orthorhombic perovskite NaUO₃ by DFT (r2SCAN) → average volume per atom 14.1 A^3/atom [expt.: volume = 14.11 Å³/atom (diffraction)]
cubic Sc₆Rh₇Al₁₆ [No. 225] by DFT (r2SCAN) → average volume per atom 16.0 A^3/atom